Simulation summary

Formula, Symmetry, Case, Functional, Remark, Result, experiment
V3Cr, Fm-3m, -, DFT (PBEsol), -, average volume per atom 12.4 Å3/atom, -
AlBN2, Pc, "+1.5% uniaxial strain along [001], other dimensions held", DFT-LDA, -, calculated band gap 2.53 eV, -
CaMn2O8, No. 164, -, rVV10, -, second-order elastic constant C33 22.19 GPa; second-order elastic constant C44 19.75 GPa; Poisson's ratio (Voigt–Reuss–Hill average) 0.289, -
NbPO5, P4/nmm, +0.8% biaxial strain in the (100) plane, r2SCAN+D3(BJ)-ATM, -, calculated minimum direct band gap 3.989 eV, -
Ti6HfAl, No. 187, +0.5% isotropic strain within the (0001) plane, HSE06 hybrid DFT, without LO-TO splitting, highest phonon wavenumber at q = 0 (without LO–TO splitting) 279 cm⁻¹, -
Cu2InAlTe4, No. 82, -, PET-OMat-S+D3(BJ) (machine-learned potential), -, second-order elastic constant C44 28.11 GPa; Poisson's ratio (Voigt–Reuss–Hill average) 0.334; polycrystalline longitudinal elastic wave velocity v_l 3.740 km s⁻¹; v_t (polycrystal) 1.867 km s⁻¹; Debye temperature derived from elastic moduli 204.7 K, -
MoNb3C2N2, P4/mmm, -, PET-OMat-S (machine-learned potential), -, modulus of rigidity (Hill average) 127.2 GPa; modulus of elasticity (Hill average) 334.6 GPa; second-order elastic constant C11 602.4 GPa; second-order elastic constant C12 163.6 GPa; second-order elastic constant C13 149.0 GPa; second-order elastic constant C33 584.6 GPa, -
Pb2CdSnSe4, No. 10, -, DFT (PBEsol), -, formation enthalpy -0.49 eV/atom, -
chalcopyrite zinc tin diphosphide, No. 122, -, DFT (PBEsol), -, average volume per atom 22.3 Å3/atom, -
Mg2HgZn5Se8, P3m1, +3% uniaxial strain along [11-20], SevenNet-0 (machine-learned potential), -, E_strain 3.364 meV/atom; stress along the uniaxial loading direction (positive for tension) 1.442 GPa, -
hafnium lead carbide MAX phase, -, -1.5% isotropic strain within the (0001) plane, HSE06 hybrid DFT, -, average volume per atom 17.5 Å3/atom, -
Si2CGe, No. 186, -0.75% isotropic strain within the (0001) plane, r2SCAN meta-GGA, -, ρ(300 K) 47.4 μΩ-cm, -
LiNaCl2, No. 122, -, DFT (PBEsol), -, electron effective mass 0.48 m₀, -
MnHgCl2, No. 12, +1.6% isotropic strain within the (010) plane, DFT (PBEsol), -, maximum zone-centre vibrational frequency of the computational cell 258.2 cm⁻¹; largest atomic spin magnetic moment 4.398 Bohr magnetons; E_strain 0.974 meV/atom; average in-plane stress (tensile positive) 0.366 GPa, -
Ge2Si, No. 156, -2.25% isotropic strain within the (0001) plane, PBEsol on HSE06 bands + SOC, doubtful, isotropically averaged electron mobility μ_e at 300 K 564.8 cm²/(V s); average electron mobility in the strained plane at 300 K 482.7 cm²/(V s); μ_e at 300 K (⊥ strained plane) 729.1 cm²/(V s), -
Cu3Au-type Mn3Ge, -, uniaxial strain ε = -1.2% along [001], DFT-LDA, -, "near-Fermi-level density of states (DOS, window half-width ≈ 0.2 eV) 1.534 states/eV per atom; mean magnitude of the group velocity on the Fermi surface 1.347 10⁵ m/s; spin polarization near the Fermi level -24.44 %; largest atomic spin magnetic moment 2.241 Bohr magnetons", "unstrained Mn3Ge (Pm-3m): ordered moment 0.87 μB (powder, for Mn, saturation magnetisation per Mn)"
ScRhPdCu, No. 47, -, r2SCAN+D3(BJ)-ATM, -, calculated band gap 0.00 eV, -
RhPt3, P4/mmm, -, r2SCAN meta-GGA, -, average volume per atom 14.9 Å3/atom, -
Al2TeSe4, No. 87, -, PBEsol+D3(BJ), -, incompressibility 36 GPa, -
Sr3CaSe4, No. 65, -, PET-OMat-S+D3(BJ) (machine-learned potential), -, Debye temperature derived from elastic moduli 279.6 K, -
HfAuAl, No. 187, -, DFT (PBEsol), -, "product of resistivity and electron mean free path, averaged over directions 13.40 10⁻¹⁶ Ω m²; basal-plane ρλ 16.10 10⁻¹⁶ Ω m²; ρλ along the c-axis 10.04 10⁻¹⁶ Ω m²; Poisson's ratio (Voigt–Reuss–Hill average) 0.287; polycrystalline longitudinal elastic wave velocity v_l 4.387 km s⁻¹; v_t (polycrystal) 2.398 km s⁻¹", -
Ca2SnTe3, No. 164, -, HSE06 hybrid DFT, -, calculated band gap 1.78 eV, -
BaCdSe2O6, No. 148, -, DFT-LDA, -, formation enthalpy -1.53 eV/atom, -
LiC2O2, No. 12, -, vdW-DF3-opt1, without LO-TO splitting, highest phonon wavenumber at q = 0 (without LO–TO splitting) 1827 cm⁻¹, -
hafnium diantimonide, No. 140, -, HSE06 hybrid DFT, without LO-TO splitting, highest phonon wavenumber at q = 0 (without LO–TO splitting) 206 cm⁻¹, -
KAlSiO4, I-4, -, HSE06 hybrid DFT, -, calculated minimum direct band gap 6.375 eV, -
MgHfNiZn, No. 216, -, DFT-LDA, -, lowest q = 0 optical phonon frequency ν_opt (minus sign if imaginary) 121.6 cm⁻¹, -
MgHgSn2As4, No. 82, -, r2SCANh, -, calculated minimum direct band gap 0.512 eV, -
InAl2P2As, I-4m2, -, PET-OMAD-S (machine-learned potential), -, second-order elastic constant C44 44.56 GPa; Poisson's ratio (Voigt–Reuss–Hill average) 0.292; estimated Vickers hardness (empirical correlation) 5.206 GPa; polycrystalline longitudinal elastic wave velocity v_l 5.624 km s⁻¹; v_t (polycrystal) 3.048 km s⁻¹; Debye temperature derived from elastic moduli 357.1 K, -
PoGa2S4, No. 87, -, DFT-LDA, -, hole conductivity effective mass (directional harmonic mean) 0.662 m₀; modulus of rigidity (Hill average) 22.84 GPa; modulus of elasticity (Hill average) 53.20 GPa; second-order elastic constant C11 58.56 GPa; second-order elastic constant C12 -7.71 GPa, -
CdGa2Se4, P-42m, -, HSE06 hybrid DFT, -, calculated band gap 1.96 eV, "CdGa2Se4 (I-4): band gap 2.43 eV (single crystal, photoelectric measurements)"
Cs2KRbSeS, No. 24, -, PET-MAD-S 1.6+D3(BJ) (machine-learned potential), -, v_t (polycrystal) 1.251 km s⁻¹; Debye temperature derived from elastic moduli 120.2 K, -